Calculated properties

MnCoGa2 (P4/mmm) / DFT-r2SCAN / largest atomic magnetic moment: 3.32 μ_B / saturation magnetisation μ_0M_s: 0.59 T / magnitude of the spin polarisation P at the Fermi energy: 14 % / magnetic energy difference ΔE = E_other − EFM (lowest-energy other order): 27 meV per magnetic atom; vs experiment: MnCoGa2 (Fm-3m): saturation moment per atom = 0.335 μB (5 K, magnetometry)
full-Heusler Ni2MnGe, (211) face / DFT-r2SCAN / surface energy σ: 1.64 J m⁻²
Sr3CeS7 (Imm2) / strained cells' levels (r2SCAN, without spin-orbit coupling) / deformation potential Ξ of the conduction band: 0.8 eV
TaV2C (C2/m) / DFT-r2SCAN / density ρ: 9.72 g/cc / energy relative to competing phases: 89 meV/atom / atomization energy per atom: 6.63 eV atom⁻¹ / electronic DOS g(EF): 0.51 per eV per atom
wolframite-type ScNbO4 (P2/c) / Boltzmann equation in r2SCAN / r2SCAN BTE coherent share of κ_lat at 300 K: 6.00 % / r2SCAN Boltzmann-transport lattice thermal conductivity anisotropy (highest/lowest direction) at 300 K: 1.84 / smallest eigenvalue of the κL tensor at 300 K (r2SCAN-BTE): 5.70 W/m·K / mean relative phonon linewidth at 300 K (BTE, r2SCAN): 1.90 % / lattice thermal conductivity (κxx + κyy + κzz)/3 at 300 K (r2SCAN, BTE): 8.33 W/m·K / direction-averaged κL (r2SCAN, 300 K, 20 nm grains): 4.23 W/m·K
potassium tetrabromoindate (Pnna) / r2SCANh / mean atomic volume: 36.4 Å³/atom; vs experiment: volume = 35.49 Å³/atom (diffraction)
YSc3O6 (P21/m) / DFT-HSE06 / calculated smallest direct gap: 4.27 eV
Y3ZnN (Pm-3m) / DFT-r2SCAN / E_form: -0.92 eV atom⁻¹
SrHg2Se2S (Cmc21) / DD-r2SCANH with spin-orbit coupling / difference between the lowest direct and fundamental band gaps (E_dir − Eg) in DD-r2SCANH: 0.00 eV
LiNd6O4(BO3)3F2 (C2/c) / DFT-r2SCAN / mean atomic volume: 13.2 Å³/atom
CsAgTe3 (C2/c), (011) face / r2SCAN+rVV10 / surface energy σ: 0.29 J m⁻²
BaPd2Zn2 (I4/mmm) / DFT-r2SCAN / net magnetization: 0.00 Bohr magnetons per atom
Sc4SiTe3 (P2/c) / DFT-r2SCAN / plasma energy ħω_p (r2SCAN): 2.79 eV / r2SCAN resistivity of a square wire of width 8 nm at 300 K: 49.1 μΩ-cm / phonon-limited resistivity at 77 K from the Ziman formula (r2SCAN): 5.28 μΩ-cm / Drude momentum relaxation time at T = 300 K calculated with r²SCAN: 17.7 fs / phonon-limited (1/ρ)(dρ/dT) at T = 300 K from r2SCAN: 0.369 % per K / resistivity anisotropy ρ_max/ρ_min (r2SCAN): 2.33
C15 MgCu2 / r2SCAN+rVV10 / E_form: -0.11 eV atom⁻¹; vs experiment: formation enthalpy = -38.09 kJ/mol (calorimetry)
ScIn2 (Cmmm) / DFT-r2SCAN / electrical resistivity due to phonon scattering at 300 K in the direction of highest conductivity, calculated with r²SCAN: 13.80 μΩ-cm
BaAg6O4 (Pnna) / an independent-particle absorption spectrum (r2SCAN, shifted to HSE06's gap) / theoretical maximum solar cell efficiency for a film 50 nm thick: 5.2 % / calculated absorption onset offset E_onset − Eg: 0.34 eV
LiMg6 (P63/m), spin-orbit: if heavy / r2SCAN with the coupling to phonons / γ (r2SCAN, with SOC correction if any): 6.33 mJ/(mol K²)
Sc2TiO5 (Cmc21) / r2SCAN+U+rVV10 / κph,a (300 K, r2SCAN+U BTE): 10.00 W/m·K / lattice contribution to the thermal conductivity along b at 300 K (Peierls–Boltzmann equation, r2SCAN with a Hubbard U correction): 8.06 W/m·K / lattice thermal conductivity along the c axis at 300 K (BTE, r2SCAN+U): 10.05 W/m·K / Γ_4ph/Γ_total of heat-carrying phonons at 300 K (r2SCAN+U, BTE): 10.1 % / mean free path at which the normalized cumulative κph reaches 0.5 at 300 K in r²SCAN+U BTE calculations: 49.5 nm / average κL at 300 K without isotope scattering (r2SCAN+U, phonon BTE): 9.38 W/m·K
Ta3W2Mo4 (P-3m1) / the bands' velocities (r2SCAN, with PBEsol's spin-orbit correction) / unscreened plasma frequency (r2SCAN, spin-orbit corrected where applicable): 6.22 eV
Cu3HgTe2 (C2/m) / r2SCAN+rVV10 / density ρ: 8.17 g/cc / energy relative to competing phases: 53 meV/atom / atomization energy per atom: 3.06 eV atom⁻¹ / electronic DOS g(EF): 0.37 per eV per atom
barium tritelluride (P-421m) / DFT-HSE06 / calculated smallest direct gap: 1.60 eV
CaHf2P3 (P-3m1) / DFT-r2SCAN / net magnetization: 0.00 Bohr magnetons per atom
melilite Sr2CoSi2O7 / r2SCAN+U, with HSE06's ε∞ / largest squared coupling factor of the longitudinal thickness mode: 0.0 % / highest longitudinal piezoelectric g constant: 0.8 mV m/N / (e31,f²/ε)_max: 0.2 GPa / k²_max (thickness-shear mode): 0.1 %
SrZn2O3 (Cmc21) / TASK / calculated direct–fundamental bandgap difference (TASK): 0.00 eV